formula & symmetry & system & method & remark & result & expt. \\
\hline
NbTiC2 (niobium titanium carbide) & P4/mmm & on the lattice of HfTiC2 & DFT (PBEsol) & - & mean density of states in a window of roughly ±0.2 eV centred on EF 0.353 states/eV per atom; average Fermi velocity 6.000 10⁵ m/s & - \\
Li2ZnSnS4 & I-42m & - & SCAN & doubtful: it includes the strain energy of another functional's geometry & ΔEf -1.03 eV per atom & - \\
LiAgAu2Br8 (lithium silver gold bromide) & P-1 & - & DFT (r2SCAN) & doubtful: it includes the strain energy of another functional's geometry & ΔEf -0.65 eV per atom & - \\
Al3BP2As2 & Pmm2 & - & DFT (PBE) & - & lowest zone-centre optic mode frequency (negative when imaginary) 76.42 cm⁻¹ & - \\
MoNbAl6 & C2/m & at 8 GPa & DFT (PBEsol) & - & lattice parameter a 9.084 angstrom; b-axis length 3.774 angstrom; cell length c 7.403 angstrom; density 5.027 g cm⁻³; mean distance to the closest neighbouring atom 2.632 angstrom & - \\
tetradymite-type Sb2SeTe2 & R-3m & +3% uniaxial strain along [11-20], other dimensions held & PBE+D3(BJ) & without LO-TO splitting & highest phonon wavenumber at q = 0 (without LO–TO splitting) 175 cm⁻¹ & unstrained Sb2SeTe2 (rhombohedral tetradymite-type, R-3m): highest zone-centre phonon = 168 cm⁻¹ (300 K, polarised micro-Raman) \\
hcp gold & P63/mmc & - & DFT (PBE) & doubtful & volume per atom 18.2 A^3/atom & volume = 17.77 Å³/atom (diffraction) \\
ScCu2GaO4 (scandium copper gallium oxide) & P-3m1 & -1.5% biaxial strain in the (0001) plane & PBEsol+U & doubtful & hole effective mass (harmonic mean over directions) 2.622 m_e & - \\